Calculated properties

| Compound | Space group | System | Functional | Volume [Å^3/atom] | experimental value |
|---|---|---|---|---|---|
| Cu2Pt2Co3 | C2/m | - | MACE-MPA-0 (machine-learned potential) | 12.8 | - |
| LiK2Rb3Sb2 | R-3m | - | r²SCAN | 39.8 | - |
| PbRaLi2Se4 | I-42m | - | PET-MAD-S 1.6 (machine-learned potential) | 29.6 | - |
| Sc2Si4O11 | P-1 | at 3 GPa | r²SCAN+D3(BJ) | 13.6 | - |
| B2 MnNi | Pm-3m | -0.5% biaxial strain in the (001) plane | r²SCAN | 12.5 | unstrained MnNi (Pm-3m): volume 13.23 Å³/atom (diffraction) |
| Dy2O3 | P-3m1 | - | GAM | 14.5 | Dy2O3 (Ia-3): volume 15.01 Å³/atom (diffraction) |
| TiPdGe | Pnma | -1.5% biaxial strain in the (100) plane | MACE-MPA-0 (machine-learned potential) | 15.5 | unstrained TiPdGe (P-62m): volume 15.52 Å³/atom (293 K, diffraction) |
| TeSe3O | P1 | - | PBEsol | 23.9 | - |